First-principles data

Experimentally, SnSe (Pnma) has a band gap of 0.9 eV (indirect).
Q: What does optB86b-vdW give for SnSe (R-3m)?
A: The calculated band gap is 0.0 eV.

Q: What does GW (G0W0 from PBEsol) give for GeSi5 (P-3m1)?
A: The calculated smallest direct gap is 1.650 eV.

Q: What does DFT-r2SCAN give for V5Mo3 (P4/mmm) ([001] axis strained uniaxially by +1.2%)?
A: The lattice constant a is 3.037 Å, the lattice constant c is 12.26 Å, the density is 7.966 g/cm³, the mean distance to the nearest neighbour is 2.633 Å, the shortest distance from Mo to its first shell of neighbours is 2.627 Å and the longest distance from Mo to its first shell of neighbours is 2.652 Å.

Q: What does vdW-DF3-opt1 give for V6CrGe (P-3) (remark: doubtful: it includes the strain energy of another functional's geometry)?
A: The energy relative to the Pm-3 order is -3.711 meV/atom.

Q: What does DFT-HSE06 give for FeCo3Pd (P-1) (P-1 ordering, 62% unlike pairs) (remark: doubtful: it includes the strain energy of another functional's geometry)?
A: The formation energy is -0.1 eV/atom.

Task: estimate the DFT-HSE06 result for Li2NiBr5 (Cm) (+1.6% equibiaxial strain in (010), other strain components zero).
Answer: net magnetic moment 0.0 μB/atom

Q: What does OFR2 give for Al3PAsSb (P3m1)?
A: The mean electron effective mass is 0.39 m_e.

Task: estimate the GFN1-xTB (tight binding) result for Pd6Cu (C2/m).
Answer: volume 15 Å³/atom

Q: What does DFT (LDA) give for VAu5Ag2 (I4/mmm)?
A: The volume is 16 Å³/atom.

Q: What does r2SCAN+rVV10 give for C12H14MnN4O14 (P-1) (1.5 GPa) (remark: doubtful: the gap is so narrow that the bands may be crossed or inverted)?
A: The calculated band gap is 0.1 eV.

Q: What does DFT-PBEsol give for VCr (Imma)?
A: The density of states within about 0.2 eV of the Fermi level is 0.793 states/eV per atom, the mean Fermi velocity is 4.257 10⁵ m/s, the shear modulus (Hill average) is 79.47 GPa, the Young's modulus (Hill average) is 214.6 GPa, the Poisson's ratio (Hill average) is 0.350 and the longitudinal speed of sound in a polycrystal is 6.934 km/s.

Task: estimate the DFT-PBEsol result for Ta5Cr4 (I4/mmm) ((110) biaxial strain, ε = -2%).
Answer: density of states within about 0.2 eV of the Fermi level 0.820 states/eV per atom, energy relative to the unstrained cell 12.19 meV/atom and mean in-plane stress, positive in tension -6.745 GPa

Task: estimate the DFT-r2SCAN result for La4GeAsTe2 (P2/m) ((010) biaxial strain, ε = -1%).
Answer: calculated band gap 0.0 eV

Task: estimate the DFT-HSE06 result for PtCoGeSi (P4mm) (remark: doubtful: a missing or small moment may come from starting with too little spin, or none).
Answer: volume 13 Å³/atom

Task: estimate the DFT-r2SCAN result for FeRuPt4Ni4 (P4mm) (+1.5% biaxial strain in the (110) plane).
Answer: net magnetic moment 0.8 μB/atom

Task: estimate the DFT-PBEsol result for Ag2InAsS4 (I-4).
Answer: volume 24 Å³/atom

Q: What does DFT-HSE06 give for ZnMn2TiO6 (R3) (+1.5% biaxial strain in the (0001) plane)?
A: The calculated band gap is 2.6 eV.

Task: estimate the SG4 result for Ca2Ni2O5 (P4/mmm) (+3.6% equibiaxial strain in (110), other strain components zero).
Answer: density of states within about 0.2 eV of the Fermi level 0.631 states/eV per atom, energy relative to the unstrained cell 26.64 meV/atom and mean in-plane stress, positive in tension 10.35 GPa

Task: estimate the DFT-PBEsol result for Cu2ZnHfSe3Te (Cm).
Answer: density 6.920 g/cm³, mean distance to the nearest neighbour 2.415 Å, lattice constant a 7.824 Å, lattice constant b 8.201 Å, lattice constant c 6.416 Å and β of the conventional cell 121.0 °

Task: estimate the DFT-r2SCAN result for MnPd5As (P4/mmm) ((001) biaxial strain, ε = -2%) (remark: not the ground state).
Answer: net magnetic moment 0.0 μB/atom

Task: estimate the WC result for NiAs-type IrSn (remark: doubtful: it includes the strain energy of another functional's geometry).
Answer: formation energy -0.2 eV/atom

Experimentally, LiTa3O8 (C2/c) has a volume of 11.41 Å³/atom (diffraction).
Q: What does DFT-r2SCAN give for lithiotantite (LiTa3O8)?
A: The volume is 11 Å³/atom.

Task: estimate the TM result for MnCr2SnSe6 (R3).
Answer: net magnetic moment 1.1 μB/atom

Q: What does BEEF-vdW give for LaZr2Ir2 (I4/mmm)?
A: The volume is 23 Å³/atom.

Q: What does PET-OMat-S (machine-learned potential) give for Co2PdSiO4 (Fmm2)?
A: The volume is 12 Å³/atom.

Q: What does DFT-PBEsol give for ordered Mg2PBr0.5Cl0.5 (I-4)?
A: The volume is 26 Å³/atom.

Q: What does DFT-PBEsol give for beta1-K2UF6?
A: The elastic constant C44 is 15.94 GPa, the Poisson's ratio (Hill average) is 0.311, the longitudinal speed of sound in a polycrystal is 3.833 km/s, the transverse speed of sound in a polycrystal is 2.006 km/s and the elastic Debye temperature is 269.8 K.

Q: What does DFT-r2SCAN give for Ni6FeIr (P-3m1)?
A: The density is 11.05 g/cm³, the mean distance to the nearest neighbour is 2.487 Å, the lattice constant a is 5.041 Å, the lattice constant c is 8.197 Å and the mean distance from the Ni site to its 12 nearest neighbours is 2.516 Å.

Task: estimate the HSE06+D3 result for C5H5BrIN (P21/m).
Answer: density 2.444 g/cm³, mean distance to the nearest neighbour 1.259 Å, lattice constant a 6.952 Å, lattice constant b 6.781 Å, lattice constant c 8.438 Å and β of the conventional cell 102.4 °

Q: What does WC give for ordered CdS0.625Se0.25Te0.125 (P3m1) (remark: doubtful: it includes the strain energy of another functional's geometry)?
A: The formation energy is -0.6 eV/atom.

Q: What does r2SCAN+D4 give for C4H4N2O3 (P-1) (1.5 GPa)?
A: The hole mass (harmonic mean over directions) is 3.357 m_e.

Task: estimate the DFT-PBEsol result for CuAl3 (P63/mmc) (cell parameters taken from RhAl3).
Answer: density of states within about 0.2 eV of the Fermi level 0.401 states/eV per atom